Mn2CoGe (space group P4/mmm) / PBEsol+DMFT / highest long-lived on-site d-electron moment in the paramagnetic (PM) phase 2.380 μB / largest instantaneous d-shell magnetic moment 2.866 μB
LaBaO2Br (space group I4mm) / DFT (PBEsol) / lowest zone-center optical phonon frequency (negative if imaginary) 43.25 cm⁻¹
TiFeNiGa (space group F-43m) / DFT (PBEsol) (remark: not the ground state) / ΘD (elastic) 419.6 K
CrSCl (space group Pmmn) / PBEsol+DMFT / highest long-lived on-site d-electron moment in the paramagnetic (PM) phase 3.119 μB / largest instantaneous d-shell magnetic moment 3.317 μB
MoSi7C8 (space group P3m1) / PBEsol+DMFT / highest long-lived on-site d-electron moment in the paramagnetic (PM) phase 0.153 μB / largest instantaneous d-shell magnetic moment 1.743 μB / m*/m_band 1.125
FeCoB2 (space group Amm2) / PET-OMat-S (machine-learned potential) (remark: without LO-TO splitting) / highest Γ-point phonon frequency 698 cm⁻¹
Ca3ZnO4 (space group Amm2) / r2SCAN meta-GGA / median optical transition energy 8.266 eV
Nb2Mn3Rh (space group P6_3/mmc) / DFT-LDA / DOS near EF (about ±0.4 eV) 1.105 states/eV per atom
Zn2EuSb2 (space group P-3m1) / HSE06 hybrid DFT / theoretical E_gap 0.00 eV; vs observed: band gap 0.45 eV (295 K)
LaRu2In2B (space group P4/mmm) / HSE06 hybrid DFT / DOS near EF (about ±0.2 eV) 0.249 states/eV per atom
Co2Mn3 (space group C2/m) / DFT (PBEsol) (remark: not the ground state; doubtful) / formation energy -0.01 eV per atom
LiSc2BiO6 (space group R3), R3 order with 100% unlike pairs / r2SCAN+D3(BJ) / V/N 12.0 A^3/atom
Li2HgGeS3Se (space group Cc) / DFT (PBEsol) / average electron effective mass 0.17 m0
MnPd2In (space group I4/mmm) / MACE-MPA-0 (machine-learned potential) (remark: doubtful: it relaxed to a cell whose proportions differ from the given one's by over 8%) / formation energy -0.42 eV per atom
Cu3Au-type PtNi3 / TPSS / net magnetic moment μ 0.62 μB per atom; vs observed: saturation moment per atom 0.415 μB (Cu3Au type, 0 K, ordered state)
Y2AuPd3 (space group P4mm), +0.5% uniaxial strain along [100] / PET-OMat-S (machine-learned potential) / ΔE vs. the undeformed cell 0.058 meV atom⁻¹ / stress along the uniaxial loading direction (positive for tension) 0.187 GPa